Calculated properties

Al28Nb14C35O (R3), no spin; r²SCAN; volume: 11.3 Å³/atom
indium (I4/mmm); r²SCAN; volume: 26.3 Å³/atom [observed: volume 26.02 Å³/atom (diffraction)]
stannite-type HgCu2GeTe4; r2SCAN+rVV10; volume: 28.2 Å³/atom
Fe13Ge3 (Pm-3m); r²SCAN; volume: 12.0 Å³/atom
Mo8Ca7SrBa8F56 (P1); r2SCAN+U; volume: 15.2 Å³/atom
PdOsSb6 (C2/m); r²SCAN; volume: 25.8 Å³/atom
Sn8Ga7Pt8Mn (F-43m); r²SCAN; volume: 20.0 Å³/atom
Al2Cu2Te3S (C2); HSE06; volume: 25.1 Å³/atom
Zn3NdAs3 (Ama2); r²SCAN; volume: 21.9 Å³/atom
InSbTe3 (R3m); vdW-DF3-opt2; volume: 31.7 Å³/atom
BaTaS3 (P63/mmc); r2SCAN+rVV10; volume: 23.2 Å³/atom [observed: volume 23.31 Å³/atom (diffraction)]
Sn4Cu8Ca3 (P63mc); r²SCAN; volume: 18.3 Å³/atom
Sn2Na2Ge2O7 (P-3); r²SCAN; volume: 15.0 Å³/atom
hafnium tetrachloride (P2/c); r2SCAN+rVV10; volume: 26.8 Å³/atom [observed: volume 27.35 Å³/atom (diffraction)]
TlV3O8 (P21/m); HSE06; volume: 14.6 Å³/atom [observed: volume 13.55 Å³/atom (diffraction)]
beta-barium orthotitanate; r²SCAN; volume: 17.8 Å³/atom [observed: volume 17.65 Å³/atom (diffraction)]
K2B2S7 (C2/c); r2SCAN+rVV10; volume: 22.1 Å³/atom [observed: volume 22.50 Å³/atom (diffraction)]
Cu2PdGa (P4/mmm); r2SCAN+rVV10; volume: 12.8 Å³/atom
Ir2Ac4Cl (R-3m); r2SCAN+D4; volume: 34.0 Å³/atom
Sn9Mg3Ba (C2/m); r²SCAN; volume: 27.5 Å³/atom
TaBaSe3 (P63/mmc); r2SCAN+rVV10; volume: 26.1 Å³/atom
Mn12Ge5 (I4/m); r²SCAN; volume: 14.0 Å³/atom
lead(II) phosphate (C2/c); HSE06; volume: 15.8 Å³/atom [observed: volume 13.90 Å³/atom (298 K, diffraction)]
Zn4Pt4Gd3 (Immm); r²SCAN; volume: 19.1 Å³/atom